Computed values

DFT-r2SCAN gives a neutral Ga-on-As antisite defect (site 4 of 6) in In2Ga5As6Sb [R3m, No. 160] (42-atom supercell) (remark: doubtful: the moment doesn't fit the electron count, so bands are partly filled on this k-mesh) a total spin magnetic moment of the cell of 0.649 μ_B and a maximum local spin moment of 0.083 μ_B.
DFT-PBEsol predicts that the (010) surface of SrZnO2 [Pna21] (10.8 Å film) has a ⟨dNN⟩ of 2.025 angstrom, a vertical distance between the film's topmost and bottommost nuclei of 9.250 angstrom and a minimum nearest-neighbour distance of 1.871 angstrom.
DFT-HSE06 predicts that Sn at the S position in CuCNS [P63mc, No. 186] (1-in-8 replacement) has a calculated energy of the lowest unoccupied state relative to the highest occupied state of 0.000 eV.
DFT-HSE06 predicts that a neutral missing Sb atom (site 3 of 5) in In6AsSb5 [C2, No. 5] (supercell size: 36 atoms, reference: pure elements) (remark: doubtful: it includes the strain energy of another functional's geometry) has a formation enthalpy of 2.63 eV.
DFT-PBEsol predicts that Cu at the Mn position in Mn-Co-Ni compound Mn2Co5Ni [Cmmm, No. 65] (1-in-8 replacement) (remark: doubtful) has an a of 6.938 angstrom, a unit cell dimension b of 6.923 angstrom, a unit-cell edge length c of 3.459 angstrom, an average distance from the dopant site to its 12 nearest neighbors of 2.465 angstrom and a volume change per atom of 1.453 %.
DFT (LDA) gives a neutral O interstitial defect in Ni-Cu-Al compound Ni3CuAl4 [Im-3m, No. 229] (32-atom supercell) a density of states within about 0.4 eV of the Fermi energy of 0.320 states/eV per atom.
PET-OMat-S (machine-learned potential) gives Ti5Sb3 [I4/mcm] a mean atomic volume of 18.8 Å³/atom. In the lab, Ti5Sb3 (Pnma) shows a volume of 19.00 Å³/atom (diffraction).
DFT-HSE06 predicts that a neutral missing As atom (site 1 of 3) in In4AlN2As3 [P1, No. 1] (supercell size: 30 atoms, reference: pure elements) (remark: doubtful: it includes the strain energy of another functional's geometry) has a formation enthalpy of 1.01 eV.
DFT-PBEsol gives a (110) slab of Co2AlSi (cobalt aluminum silicide) [Fm-3m, No. 225] (3.9 Å slab) a surface energy of 2.01 J/m2.
PET-MAD-S 1.6 (machine-learned potential) predicts that the Nb-V-Mo compound Nb2VMo5 [I4/mmm, No. 139] has a B0 of 147 GPa.
HISS gives a (110) slab of Ti-Rh-Co-Zn compound TiRhCoZn [F-43m, No. 216] (10.4 Å slab) a calculated E_gap of 0.00 eV.
GAM gives a (11-20) slab of TlMnAsI6 [P312, No. 149] (7.3 Å slab) (remark: doubtful: it includes the strain energy of another functional's geometry) a surface energy of 0.00 J/m2.
DFT-HSE06 gives a (101) slab of Ba-Mg-La compound BaMg3La2 [P4/mmm, No. 123] (11.4 Å slab) a calculated E_gap of 0.00 eV.
revM06 gives Cd2Pb3Sn3S8 [Pmm2] (remark: doubtful: it includes the strain energy of another functional's geometry) an enthalpy of mixing ΔH_mix from the Pmm2 end members Pb5Sn3S8 and Cd5Sn3S8 of 11.31 meV atom⁻¹.
DFT-r2SCAN gives a (11-20) slab of Mn-Fe-Co compound MnFe2Co [P-6m2, No. 187] (4.9 Å slab) a density of states within about 0.2 eV of the Fermi energy of 0.779 states/eV per atom, a DOS spin polarization near EF of -52.86 % and a maximum local spin moment of 4.228 μ_B.
DFT-PBEsol predicts that a (010) slab of Ir-Co compound IrCo5 [Cm, No. 8] (7.6 Å slab) has a surface energy of 3.01 J/m2.
DFT-HSE06 predicts that a (100) slab of Y-Pd-In compound Y2Pd2In [P4/mbm, No. 127] (7.7 Å slab) has an electron work function of 3.04 eV.
DFT-r2SCAN gives the (10-10) surface of Ba3FeSb2O6 [P-3m1] (5.0 Å film) (remark: not the ground state) a surface energy of 0.66 J/m2.
N12 gives a (010) slab of ScInZnSe3 (scandium indium zinc selenide) [P21/m, No. 11] (7.7 Å slab) (remark: doubtful: it includes the strain energy of another functional's geometry) a surface energy of 0.31 J/m2.
r2SCAN+rVV10 predicts that a (010) slab of double perovskite La2MnNiO6 [P21/c, No. 14] (10.8 Å slab) has a valence band maximum below the vacuum level of 5.47 eV.
SCAN+rVV10 gives N at the S position in vysotskite (PdS) [P42/m, No. 84] (1-in-16 replacement) (remark: doubtful: it includes the strain energy of another functional's geometry) an energy of substitution of 3.42 eV.
DFT-r2SCAN gives NbSe4 (niobium selenide) [P4/mcc, No. 124] a calculated E_gap of 0.00 eV.
DFT-PBEsol gives a slab cut parallel to the (110) plane of Sc-Pt-In compound ScPt2In (thickness of about 7 Å, with substitution of the outermost In by Al) a ⟨dNN⟩ of 2.715 angstrom, a vertical distance between the top and bottom atoms of 4.892 angstrom and a nearest-neighbour distance from a substitution site to the rest of the slab of 2.674 angstrom.
DFT-r2SCAN predicts that a neutral missing Co atom (site 4 of 4) in Hf2Co12P7 (hafnium cobalt phosphide) [P-6, No. 174] (42-atom supercell) has a mean outward relaxation of the nearest neighbours around the defect of -0.011 angstrom and a max. displacement of host atoms of 0.145 angstrom.